Simulation summary

Ca₃Hg₂ (space group P4/mbm), -0.75% biaxial strain parallel to (110) | PBE+D3(BJ) (remark: doubtful) | density of states N(E) averaged over approximately EF ± 0.2 eV 0.798 states/eV per atom
As₃B₂In (space group Fmm2) | rVV10 | atomic volume 22.2 Å³/atom
MoReS₃Se (space group P3m1), +2.4% biaxial strain parallel to (0001) | PBE+D3(BJ) | highest spin magnetic moment among all atomic sites 0.423 μ_B | strain energy per atom 9.003 meV/atom | average in-plane stress (tensile positive) 3.287 GPa
Cr₂F₅ (space group C2/c) | DFT (LDA) | heat of formation -2.60 eV per atom
4H-CSi, +0.8% biaxial strain parallel to (112̄0) | DFT-PBE | theoretical Eg (direct) 3.270 eV; vs expt.: unstrained CSi (cubic, F-43m): smallest direct gap = 6.0 eV (300 K)
2H-BaMnO₃ (space group P6₃/mmc), under 3 GPa | PET-OMat-S+D3(BJ) (machine-learned potential) (remark: not the ground state) | atomic volume 13.6 Å³/atom; vs expt.: BaMnO3 (P63/mmc) at ambient pressure: volume = 13.54 Å³/atom (diffraction)
TiAl (space group Pmmm), P4/mmm order | SCAN | density of states N(E) averaged over approximately EF ± 0.4 eV 0.797 states/eV per atom
H₃MgSn (space group Cmcm), under 8 GPa | LAK | density of states N(E) averaged over approximately EF ± 0.2 eV 0.150 states/eV per atom
ordered K₀.₅Li₀.₅TaO₃ (space group R3) | hybrid DFT (HSE06) | theoretical Eg (direct) 4.349 eV
ScInO3 (space group R32), +3% biaxial strain in the (0001) plane, other dimensions held | DFT-PBEsol (remark: doubtful) | harmonic average of the effective mass of holes over crystal directions 1.531 m0
ordered Hf₀.₅Zr₀.₅NbO₄ (space group C222) | DFT-PBE | atomic volume 13.9 Å³/atom
TaNbMo2Co8 (space group P3m1), +2% uniaxial strain along [1-100], other dimensions held | DFT-PBEsol | density of states N(E) averaged over approximately EF ± 0.4 eV 1.490 states/eV per atom | spin polarization near the Fermi level -7.06 % | highest spin magnetic moment among all atomic sites 0.712 μ_B | strain energy per atom 6.833 meV/atom | uniaxial stress (+ tensile, − compressive) 8.351 GPa
siderite (CFeO₃) | DFT-PBE | atomic volume 9.9 Å³/atom; vs expt.: volume = 9.75 Å³/atom (diffraction)
NbCoAl2 (space group P4/mmm), spins ferromagnetic | DFT-PBEsol | lattice constant a 3.839 Å | unit-cell parameter c 3.824 Å | D_calc 6.064 g/cc | average nearest-neighbour interatomic distance 2.709 Å
hexagonal B₂Re (space group P6₃/mmc) | PET-OMat-S (machine-learned potential) | heat of formation -0.42 eV per atom
Co₂Nb₃O₁₂Rb₃ (space group P6̄2m) | PBE+U | total magnetic moment per atom 0.00 μB/atom
PdSi (space group F4̄3m) | PET-OMAD-S (machine-learned potential) | atomic volume 19.5 Å³/atom; vs expt.: PdSi (Pnma): volume = 14.65 Å³/atom (diffraction)
Ge₂Se₃Sn (space group Cm), -1.6% biaxial strain parallel to (001) | DFT-PBE | longest Se bond length in the first coordination shell 3.254 Å | lattice strain perpendicular to the (001) planes 1.887 %
ordered Sn₀.₅Si₁.₅GeC (space group Cm) | GFN1-xTB (tight binding) | density of states N(E) averaged over approximately EF ± 0.2 eV 0.067 states/eV per atom
Ge2BiSbTe5 (space group R3m) | rev-vdW-DF2 | lattice constant a 4.263 Å | unit-cell parameter c 53.63 Å | D_calc 6.575 g/cc | average nearest-neighbour interatomic distance 2.974 Å | min. Te–1NN distance 2.841 Å | longest Te bond length in the first coordination shell 3.246 Å
O₃SiZn (space group R32), uniaxially strained by +3% along [112̄0] | DFT-PBE | harmonic average of the effective mass of holes over crystal directions 1.239 m0
ordered Mg₀.₅Cd₀.₅Se (space group P3m1) | PET-OMAD-S (machine-learned potential) | elastic stiffness coefficient c44 11.10 GPa | ν (Hill average) 0.377 | speed of sound (longitudinal, polycrystalline) 3.780 km/s | aggregate shear-wave velocity VS 1.680 km/s | θD from elastic constants 187.7 K
O₂Ti (space group P3₂21) | DFT-PBEsol (remark: doubtful) | harmonic average of the effective mass of holes over crystal directions 1.682 m0; vs expt.: O2Ti (anatase, I41/amd): hole mass = 0.8 m_e
AuBiTe2 (space group R3m) | DFT-PBE (remark: doubtful: it includes the strain energy of another functional's geometry) | heat of formation 0.02 eV per atom
Al₃As₂Sb (space group P3m1) | DFT-PBEsol | D_calc 3.906 g/cc | average nearest-neighbour interatomic distance 2.493 Å | lattice constant a 4.131 Å | unit-cell parameter c 10.14 Å | average distance from the As site to its 4 nearest neighbors 2.494 Å
C₂InNb (space group P6₃mc), +1.2% biaxial strain parallel to (112̄0) | DFT-PBEsol | atomic volume 15.4 Å³/atom
BN, atomically thin sheet, uniaxial Δa/a0 = +1.2%, with a the shortest lattice vector | DFT (r2SCAN) (remark: without LO-TO splitting) | ω_max(Γ) 1355 cm^-1
CN₄Nb₅ (space group R3̄m), under 6 GPa | DFT-PBEsol | atomic volume 10.4 Å³/atom
AlAsBSb (space group Pmm2) | DFT (r2SCAN) | theoretical band gap 0.00 eV
S₄WZr, atomically thin sheet | MS2 | density of states N(E) averaged over approximately EF ± 0.2 eV 0.574 states/eV per atom
Ge3Si2C3 (space group Pm) | DFT-PBEsol | density of states N(E) averaged over approximately EF ± 0.2 eV 0.072 states/eV per atom
ordered Cd₀.₂₅Zn₀.₇₅O (space group Cm), uniaxially strained by +1% along [100] | DFT-PBE | harmonic average of the effective mass of holes over crystal directions 0.228 m0 | strain energy per atom 0.365 meV/atom | uniaxial stress (+ tensile, − compressive) 0.942 GPa